Simulation summary

[r²SCAN+rVV10] CoMnNi2 in Pmmm, -0.75% (001) biaxial strain: DOS near E_F (about ±0.4 eV) = 0.878 states/eV per atom, largest local magnetic moment (spin contribution) = 3.463 μ_B
[HSE06 hybrid DFT] InPtTi6 in Pm-3, pressurized to 1.5 GPa: cell volume per atom = 17 A^3/atom
[r2SCAN meta-GGA] CaMnSb2 in P4/nmm, +1.5% biaxial strain in the (001) plane: strain along the (001) plane normal = -1.062 %
[PET-OMat-S (machine-learned potential)] CaSnS2 in P4/mmm (remark: without LO-TO splitting): top zone-centre optical mode = 197 cm⁻¹
[rVV10] S4Se2Sn2V in Cm, ferromagnetic order: DOS near E_F (about ±0.4 eV) = 0.422 states/eV per atom, spin polarization near the Fermi level = 48.44 %, largest local magnetic moment (spin contribution) = 0.910 μ_B
[HSE06 hybrid DFT] CdPbS3SeSn2 in Cm: calculated E_g (direct) = 1.033 eV
[r2SCAN meta-GGA] V5ReRu4 in P4/mmm: ΔE_f = -0.3 eV/atom
[DFT (PBEsol)] AsB6P3Sb2 in P3m1: bulk modulus = 136 GPa
[PET-OMat-S (machine-learned potential)] Sc2Se2Te in Immm, -0.5% biaxial strain in the (001) plane: cell volume per atom = 27 A^3/atom
[DFT (PBEsol)] Mn2Fe5Pt in Imm2 (remark: not the ground state): crystal density = 11.29 g/cm3, average nearest-neighbor distance = 2.386 Å, a-axis length = 2.511 Å, lattice parameter b = 15.85 Å, cell parameter along the c axis = 4.317 Å, ⟨d_NN⟩ (Pt site, 12-fold coordination) = 2.525 Å
[DFT-LDA] CuFe2Zr3 in P4/mmm (remark: doubtful: it includes the strain energy of another functional's geometry): ΔE_f = -0.2 eV/atom
[DFT-LDA] C6N6Se3 in P21/m: orientationally averaged effective hole mass (harmonic average) = 0.690 m0
[HSE06 hybrid DFT] Nb3Se4 in P63/m: calculated VBM–CBM gap = 0.0 eV; vs experiment: band gap 0 eV (a metal, no gap)
[PET-OMAD-S (machine-learned potential)] SeSnTeZn in R3m (remark: doubtful: it includes the strain energy of another functional's geometry): ΔE_f = -0.3 eV/atom
[HSE06 hybrid DFT] La2PdAl in P4/mmm (remark: doubtful: it includes the strain energy of another functional's geometry): ΔE_f = -0.6 eV/atom
[DFT (PBEsol)] CoGeTi in P-62m, uniaxial strain ∥ [0001]: +0.8%: cell volume per atom = 13 A^3/atom
[SevenNet-l3i5 (machine-learned potential)] BaYAlO4 in I4mm: elastic stiffness coefficient c44 = 71.17 GPa, Poisson's ratio (Hill) = 0.252, longitudinal sound velocity v_l (polycrystalline) = 6.021 km/s, S-wave velocity of the polycrystalline material = 3.466 km/s, elastic-constant Debye temperature T_D = 480.3 K
[HSE12] ScCuZnAl in F-43m: DOS near E_F (about ±0.2 eV) = 0.224 states/eV per atom, average v_F = 10.45 10⁵ m/s, Voigt–Reuss–Hill shear modulus = 54.46 GPa, Young's modulus (Voigt–Reuss–Hill average) = 138.0 GPa, elastic stiffness coefficient c11 = 141.8 GPa, elastic stiffness coefficient c12 = 77.28 GPa
[HSE06 hybrid DFT] Cu2GeTe3 (copper germanium telluride) in Imm2, uniaxial strain ∥ [001]: +0.5%: calculated VBM–CBM gap = 0.0 eV
[SevenNet-0 (machine-learned potential)] AuLuOS in Cmme: cell volume per atom = 17 A^3/atom
[DFT-LDA] MgPb3Se2Te2 in Cmm2: electron band mass = 0.13 m0
[SCAN0] AgCuHfRb2Te4 in C222, pressurized to 2 GPa: calculated VBM–CBM gap = 2.7 eV
[MS0] Cu4TaV3 in Pmm2: cell volume per atom = 13 A^3/atom
[r2SCAN meta-GGA] CsReF6 in R-3: net magnetization = 0.2 μ_B/atom
[r²SCAN+rVV10] BaCdO2 in P4/mmm: DOS near E_F (about ±0.2 eV) = 0.156 states/eV per atom, average v_F = 2.563 10⁵ m/s
[r2SCAN meta-GGA] TiCu4Al3 in P4/mmm: cell volume per atom = 13 A^3/atom
[PET-OMat-S+D3(BJ) (machine-learned potential)] HgS5Zn4 in I-4: cell volume per atom = 21 A^3/atom
[r2SCAN meta-GGA] C3HfNb2W in R3m: cell volume per atom = 12 A^3/atom
[SevenNet-l3i5 (machine-learned potential)] K2TaCl6 (potassium hexachlorotantalate(IV)) in Fm-3m, (110) plane strained biaxially by +1%, remaining dimensions unchanged: elastic strain energy = 0.471 meV atom⁻¹, average of the two in-plane principal stresses (tension taken as positive) = 0.249 GPa
[vdW-DF2] BaCaCoMnO5 in I4/mmm, uniaxial strain ∥ [001]: +2%: calculated VBM–CBM gap = 0.0 eV
[DFT-LDA] GeAs4STe6 in P-3m1: cell volume per atom = 26 A^3/atom
[MACE-MPA-0 (machine-learned potential)] Mg2YIn3 in Cmmm: cell volume per atom = 24 A^3/atom